Computed values

Formula  Space group  Method  Calculated band-gap energy [eV]  experiment
Sc2Zr2O7  Cm  DFT-r2SCAN  4.14  -
antifluorite magnesium plumbide  -  r2SCAN+rVV10  0.22  -
OsBe$_{4}$B (osmium beryllium boride)  R3m  DFT-r2SCAN  0.00  -
LiLuO$_{2}$ (lithium lutetium oxide)  I4$_{1}$/amd  DFT-PBE  3.86  -
B20 CoSi  P213  DFT-PBE  0.00  -
LiIrSe2  P-3m1  DFT-HSE06  1.67  -
LiBaBr$_{3}$ (lithium barium bromide)  Cmcm  HSEsol  4.99  -
CsPd$_{2}$AuSe$_{4}$ (cesium palladium gold selenide)  Cmmm  DFT-HSE06  1.11  -
BC2N  Pm  r2SCAN+rVV10  0.89  BC2N (phase not stated): band gap = 2.0 eV
Bi$_{4}$SnTe$_{7}$ (bismuth tin telluride)  P$\bar{3}$m1  DFT-HSE06  0.64  -
ferroelectric cesium dihydrogen phosphate  -  DFT-HSE06  7.07  -
Mg$_{5}$SnTe$_{3}$ (magnesium tin telluride)  R3m  DFT-HSE06  1.20  -
Rb$_{2}$AgAuBr$_{6}$ (rubidium silver gold bromide)  C2/m  DFT-HSE06  0.00  -
HgHfN$_{2}$ (mercury hafnium nitride)  R$\bar{3}$m  DFT-HSE06  1.47  -
SrScO$_{2}$F  Cmcm  r2SCAN+rVV10  3.78  -
ordered GaSe$_{0.5}$S$_{0.5}$  P6$_{3}$mc  DFT-HSE06  2.35  -
CuBS$_{2}$  C222  r2SCANh  2.51  CuBS2 (I-42d): band gap = 3.61 eV (powder, UV-Vis diffuse reflectance)
La$_{2}$Ni$_{5}$H$_{8}$ (lanthanum nickel hydride)  P31m  DFT-r2SCAN  0.00  -
Rb2CuCoCl6  I4/mmm  DFT-HSE06  2.26  -
Tl$_{2}$AgAsS$_{4}$  Fddd  r2SCAN+rVV10  1.48  -
SrLa$_{2}$Se$_{4}$ (strontium lanthanum selenide)  I$\bar{4}$2d  GW (G0W0@r2SCAN)  3.21  -
AsSeS  Fdd2  DFT-HSE06  1.89  -
double perovskite Ba$_{2}$CaTeO$_{6}$  -  DD-r2SCANH with spin-orbit coupling  6.64  -
NaAuCl$_{2}$ (sodium gold chloride)  I4/mcm  DFT-HSE06  2.91  -
zircon-type ytterbium phosphate  -  DFT-HSE06  4.61  -
Ra$_{2}$LuNbO$_{6}$ (radium lutetium niobium oxide)  P6$_{3}$mc  DFT-r2SCAN  3.57  -
SrLuCuTe3  Cmcm  DFT-HSE06  1.29  -
Fr-Ag-Bi compound Fr$_{2}$AgBi  Cmcm  DFT-HSE06  0.96  -
KAuSe$_{2}$ (potassium gold selenide)  Pmmm  DFT-HSE06  0.50  -
CuFeSeI  P3m1  DFT-HSE06  2.22  -
Ta3SI7  Cm  DD-r2SCANH with spin-orbit coupling  1.41  -
SrPt2  Fd-3m  DFT-PBE  0.00  band gap = 0 eV (C15, a metal, no gap)